KCdCl3 (space group Imma), S substituting for Cl (4-fold site), 1 in 18 / hybrid DFT (HSE06) / lattice constant a 7.236 angstrom / cell length b 10.31 angstrom / c-axis length 7.367 angstrom / ⟨d⟩ from the doped site to its 2 NNs 2.559 angstrom / change in cell volume per atom 0.298 %
Si2Te3S (space group P1) / HSE06+D3(BJ) / volume 29.8 Å³ per atom
SnGe (space group P63/mmc), (10-11) surface, 10.9 Å film, hydrogen-capped / hybrid DFT (HSE06) / theoretical band gap 1.12 eV
CrLiRb2Br6(10-10) surface (space group P-3m1), 18.9 Å thick film / PET-OMat-S+D3(BJ) (machine-learned potential) / E_surf 0.19 J m⁻²
Zn3Ag4 (space group P6/mmm), Au substitutional on Ag (AuAg) (14-fold site), 6.25% Au doping / DFT-PBEsol / density of states within about 0.4 eV of the Fermi energy 0.330 states/eV per atom
InAg2Sr2(010) surface (space group C2/c), 12.2 Å thick film / rev-vdW-DF2 (remark: doubtful: it includes the strain energy of another functional's geometry) / E_surf 0.80 J m⁻²
Ta5Si3N (space group P6_3/mcm) / DFT-PBEsol / density of states within about 0.4 eV of the Fermi energy 0.366 states/eV per atom
Sc2Te3 (space group C2/c), (010) surface, 6.1 Å film / hybrid DFT (HSE06) / mean nearest-neighbour (NN) spacing 2.777 angstrom / z_max − z_min of the slab's atomic positions 4.198 angstrom / shortest interatomic distance d_min 2.709 angstrom
Sn4Ir3(10-11) surface (space group R-3m), 10.7 Å thick film / HISS / theoretical band gap 0.00 eV
Pd3Co4FeB8 (space group P1) / HISS / density of states within about 0.4 eV of the Fermi energy 0.201 states/eV per atom
Ba2Ca2SbBiS (space group I4mm) / DFT (r2SCAN) / volume 36.1 Å³ per atom
Hf2Zr3N4 (space group P-3m1) / hybrid DFT (HSE06) / theoretical band gap 0.00 eV
Ir2V(101) surface (space group I4_1/amd), 7.4 Å thick film / DFT (LDA) / density of states within about 0.2 eV of the Fermi energy 0.956 states/eV per atom / largest local magnetic moment (spin contribution) 0.002 μ_B
TiZr2GeO8 (space group C2/m) / hybrid DFT (HSE06) / lattice constant a 9.339 angstrom / cell length b 6.195 angstrom / c-axis length 4.675 angstrom
Ni3Pt4Ta2(001) surface (space group C2/m), 7.5 Å thick film / PET-OMat-S (machine-learned potential) / E_surf 2.19 J m⁻²
Ca4PdAg (space group P4/mcc) / DFT-PBEsol / second-order elastic constant C33 58.84 GPa / second-order elastic constant C44 12.14 GPa / VRH Poisson's ratio 0.305 / longitudinal wave velocity of the polycrystalline aggregate 3.942 km/s / S-wave velocity of the polycrystalline material 2.088 km/s / θ_D from the mean sound velocity 228.9 K
α-titanium aluminum carbide 312, Au substitutional on Al (AuAl), 12.5% Au doping / optPBE-vdW / density of states within about 0.4 eV of the Fermi energy 0.383 states/eV per atom
Al2LaC2 (space group P-3m1) / MS-PBEl / density of states within about 0.4 eV of the Fermi energy 0.237 states/eV per atom
Bi2Ba5P (space group P-1), Se substitutional on P (SeP), 1 of 4 replaced / BEEF-vdW (remark: doubtful: it includes the strain energy of another functional's geometry) / substitution energy E_sub -1.37 eV
InAg2Se2S(010) surface (space group Cc), 12.5 Å thick film / r2SCAN+D3(BJ)-ATM / density of states within about 0.2 eV of the Fermi energy 0.648 states/eV per atom
V5Nb (space group P2/m) / DFT-PBEsol / density of states within about 0.4 eV of the Fermi energy 1.564 states/eV per atom
Co2Mn (space group Fd-3m), Cr substitutional on Mn (CrMn), 1 of 8 replaced / PET-OMat-S (machine-learned potential) / substitution energy E_sub 0.38 eV
V2ScB6 (space group P6/mmm), neutral antisite Sc on the vanadium sublattice (Sc_V), 27-atom supercell, elemental reference states / DFT (r2SCAN) / formation enthalpy -0.38 eV
SnAlS2 (space group R-3m) / HSE03 / density of states within about 0.4 eV of the Fermi energy 0.153 states/eV per atom
Bi2AuRb2Cs3 (space group R-3m) / DFT-PBEsol / θ_D from the mean sound velocity 98.84 K
IrBa2O3 (space group Immm) / DFT (r2SCAN) / density of states within about 0.2 eV of the Fermi energy 0.269 states/eV per atom
Ga2InTe3 (space group Cm), isolated sheet, layer count 2 / HSEsol+SOC / theoretical smallest valence-to-conduction band gap at the same k-point 1.800 eV
SnPdGd (space group P-62m) / DFT-PBEsol (remark: doubtful: the average over energy may be far from the value at the Fermi level itself, and can even change the other way) / density of states within about 0.4 eV of the Fermi energy 0.633 states/eV per atom / spin polarisation of the electronic states near the Fermi level -39.44 %
vanadyl molybdate (space group P4/n) / BEEF-vdW (remark: doubtful) / volume 15.3 Å³ per atom [experiment: volume 13.30 Å³/atom (diffraction)]
Na6MgSn2 (space group C2/m) / MACE-MPA-0 (machine-learned potential) (remark: without LO-TO splitting) / maximum zone-center phonon frequency (no LO-TO splitting) 283 cm^-1
CrNi5C2N2 (space group Cm) / DFT-PBEsol (remark: doubtful: the cell and its end members may not have kept one structure) / ΔH_mix relative to Cr3CN (Cmcm) and Ni3CN (Cmcm) -47.95 meV per atom
BaAgBi (space group P-6m2) / DFT-PBEsol / E_form -0.64 eV atom⁻¹